First-principles data

Al₃BiTe₂ (space group I4/mmm)
functional: optB88-vdW
V/N: 26.7 A^3/atom

RhPdP (space group P4/nmm), lattice parameters set to RhPdAs values
functional: DFT-PBEsol
average DOS within approximately ±0.2 eV of the Fermi level: 0.174 states/eV per atom
Voigt–Reuss–Hill shear modulus: 39.57 GPa
isotropic Young's modulus in the Voigt–Reuss–Hill (VRH) scheme: 106.5 GPa
c11: 181.2 GPa
c12: 104.6 GPa
c13: 56.79 GPa

NbNi₅ (space group F4̄3m), under 6 GPa
functional: DFT-r2SCAN
unit-cell edge length a: 6.475 Å
density: 9.454 g cm⁻³
mean nearest-neighbour distance: 2.413 Å
shortest bond length from Nb to its first coordination sphere: 2.686 Å
longest Nb–neighbour distance in the first coordination sphere: 2.804 Å
change in cell volume: -2.403 %

NbHfB2 (space group Amm2), on the lattice of NbMoB2
functional: SCAN
average DOS within approximately ±0.2 eV of the Fermi level: 0.325 states/eV per atom
mean magnitude of the group velocity on the Fermi surface: 5.486 10⁵ m/s

Cd₂InVAs₄ (space group I4̄)
functional: TM
average DOS within approximately ±0.2 eV of the Fermi level: 0.124 states/eV per atom

TaVN₂ (space group P3̄m1)
functional: MACE-MPA-0 (machine-learned potential)
V/N: 10.0 A^3/atom

ZrSn₂S₄Se₂ (space group Cm)
functional: HSE06+D3
unit-cell edge length a: 13.88 Å
lattice constant b: 3.703 Å
cell parameter along the c axis: 9.052 Å
density: 4.584 g cm⁻³
mean nearest-neighbour distance: 2.568 Å
β (conventional cell): 106.8 deg

ordered Sn₀.₄₃₇₅Ge₀.₄₃₇₅Si₀.₁₂₅ (space group P3m1), (101̄0) biaxial strain, ε = -1%
functional: PET-MAD-S 1.6 (machine-learned potential)
V/N: 27.5 A^3/atom

Ba₂SnSb₂ (space group Immm)
functional: OFR2
average DOS within approximately ±0.2 eV of the Fermi level: 0.409 states/eV per atom

C₂H₉N₄O₄Sb (space group Cc)
functional: HSE06+D3
effective mass of electrons: 1.72 mₑ

beta-MoGe₂ (space group I4/mmm)
functional: PET-OMat-S (machine-learned potential)
V/N: 15.4 A^3/atom
lab value: MoGe2 (Pnma): volume 15.65 Å³/atom (diffraction)

K₂LiScBr₆ (space group P4/mbm)
functional: DFT-r2SCAN
density: 3.337 g cm⁻³
mean nearest-neighbour distance: 2.765 Å
unit-cell edge length a: 7.360 Å
cell parameter along the c axis: 11.20 Å

C₆H₄FNO (space group P2₁)
functional: r²SCAN+D3(BJ)
remark: doubtful
hole effective mass (harmonic mean over directions): 2.576 mₑ

BiAsSe₃ (space group R3m)
functional: HISS+SOC
theoretical band gap E_g: 0.69 eV

NiN4H6O4 (space group C2/m), at 4 GPa
functional: r²SCAN+rVV10
remark: doubtful
effective mass of electrons: 1.44 mₑ

Mg₂Cd₂ZnSe₅ (space group Imm2)
functional: DFT-r2SCAN
hole effective mass (harmonic mean over directions): 0.428 mₑ
median optical transition energy: 5.984 eV